According to HSE06@PBE, orthorhombic ordered W0.75Mo0.25O3 in Pmmm (+0.8% (010) biaxial strain) has a theoretical band gap of 1.92 eV.
According to HISS, tetragonal intermetallic NpSn3 in P4/mmm (+0.5% (100) biaxial strain) has a theoretical band gap of 0.00 eV. Experiment gives unstrained NpSn3 (Pm-3m) a band gap of 0 eV (a metal, no gap).
At the HSE06 level, rhombohedral Al6N5As in R3 shows a theoretical band gap of 3.24 eV.
At the HSE06 level, rhombohedral manganese sesquioxide in R-3 (-3% (0001) biaxial strain) shows a theoretical band gap of 0.53 eV. As measured, unstrained Mn2O3 (ζ, perovskite, P-1) has a band gap of 0.45 eV (direct).
According to HSE06, orthorhombic silver dicyanamide in Pnma (+2.4% (100) biaxial strain) has a theoretical band gap of 4.85 eV.
At the HSE06 level, triclinic magnesium pyrovanadate in P-1 (+1.5% (001) biaxial strain) shows a theoretical band gap of 4.49 eV.
According to mBJ, monoclinic As4Te5 in P21/m (under 0.5 GPa) has a theoretical band gap of 1.01 eV.
At the HSE03 level, SrYMg4Pt2 in Amm2 (-2% uniaxial strain along [100]) shows a theoretical band gap of 0.00 eV.
According to HSE06, tetragonal intermetallic Co2CuAl3 in P4/mmm (+1.5% equibiaxial strain in (100), other strain components zero) has a theoretical band gap of 0.00 eV.
According to GW (G₀W₀@r2SCAN), monoclinic SrAg2SnS3Se in P2 has a theoretical band gap of 1.11 eV.
At the HSE06 level, hexagonal intermetallic Hf3RhFe2Al3 in P-62m shows a theoretical band gap of 0.00 eV.
According to vdW-DF-cx, ilmenite-type zinc metastannate (+2.25% [11-20]/[0001] shear strain) has a theoretical band gap of 1.53 eV. Experimentally, unstrained ZnSnO3 (R-3) has an optical gap of 3.7 eV (at an unstated temperature, by optical absorption).